First-principles data

We ran PBE on Sn4SiGe3 (Cm) and found that its volume is 29.4 Å³ per atom. When SnSi3 (Fmm2) is calculated with PET-MAD-S 1.6 (machine-learned potential), the volume is 24.8 Å³ per atom. We ran revPBE on titanium ruthenium germanide (TiRuGe) (P4/nmm, No. 129) and found that its volume is 16.8 Å³ per atom. We ran r²SCAN on cesium thallium tin chloride (CsTl3Sn2Cl12) (P-4m2, No. 115) and found that its volume is 28.9 Å³ per atom. We ran PBE on In2Ga4As3N3 (Cm) and found that its volume is 18.6 Å³ per atom. When gallium scandium phosphide (GaScP2) (P4/mmm, No. 123) is calculated with MACE-MPA-0 (machine-learned potential), the volume is 18.4 Å³ per atom. We ran PET-OMAD-S (machine-learned potential) on CdP2 (I4122) and found that its volume is 21.8 Å³ per atom. In the lab, CdP2 (Pna21) shows a volume of 23.07 Å³/atom (diffraction). We ran vdW-DF-C09 on Ge3Si (Cm, No. 8) and found that its volume is 22.8 Å³ per atom. When cubic CsNbO3 is calculated with r²SCAN, the volume is 14.0 Å³ per atom. In experiments on CsNbO3 (P21/c), the volume is 18.67 Å³/atom (diffraction). When TlBiSeTe (R3m, No. 160) is calculated with PBE, the volume is 33.7 Å³ per atom. We ran LDA on AlIn3As2Sb2 (Fmm2, No. 42) and found that its volume is 29.2 Å³ per atom. We ran PBE on zirconium titanium nitride (ZrTi2N3) (Immm, No. 71) and found that its volume is 10.5 Å³ per atom. We ran rigid-ion Morse (force field) on TiGeO4 (Cmmm) and found that its volume is 9.9 Å³ per atom. We ran PBE on KNa2SbS4 (I-42m) and found that its volume is 26.1 Å³ per atom. When intermetallic Co2Cu (C2/m, No. 12) is calculated with MACE-MPA-0 (machine-learned potential), the volume is 11.3 Å³ per atom. When Cd5STe4 (Imm2, No. 44) is calculated with PBEsol, the volume is 32.1 Å³ per atom.